YbScSb4 [Amm2]; PET-OMat-S (machine-learned potential); V/N: 26 Å3/atom
ZnTe [F-43m], +1.2% biaxial strain in the (001) plane; LDA; V/N: 27 Å3/atom; vs experiment: unstrained ZnTe (F-43m): volume = 28.08 Å³/atom (diffraction)
Cd1 Mn1 Te2 [Cm, monoclinic], under uniaxial strain of +1.5% in the [010] direction; PBEsol; V/N: 32 Å3/atom
Au2 Cu1 Sn3 [Cm, monoclinic], under biaxial strain of -2% in the (010) plane; PBEsol; V/N: 21 Å3/atom
Hf1 O4 Zr1 [P-4m2, tetragonal], under biaxial strain of +2% in the (001) plane; SevenNet-0+D3(BJ) (machine-learned potential); V/N: 12 Å3/atom
orthorhombic perovskite MgGeO3, under biaxial strain of -0.5% in the (001) plane; LDA; V/N: 9 Å3/atom; vs experiment: unstrained MgGeO3 (C2/c): volume = 10.88 Å³/atom (293 K, diffraction)
Hg5 S1 Se4 [R3m, rhombohedral], under uniaxial strain of -2% in the [0001] direction; PBEsol; V/N: 28 Å3/atom
Ge1 Sn5 [P3m1, trigonal], under uniaxial strain of -3% in the [0001] direction; RPBE; V/N: 36 Å3/atom
In1 N5 Sc3 Y1 [Cm, monoclinic], under biaxial strain of -1% in the (010) plane; PBEsol; V/N: 12 Å3/atom
C3 Ge1 Si4 [Amm2, orthorhombic]; SCAN; V/N: 13 Å3/atom
SnGeC3 [R3m]; LDA; V/N: 12 Å3/atom
Br1 Cl2 Cs3 [Immm, orthorhombic]; PBE; V/N: 46 Å3/atom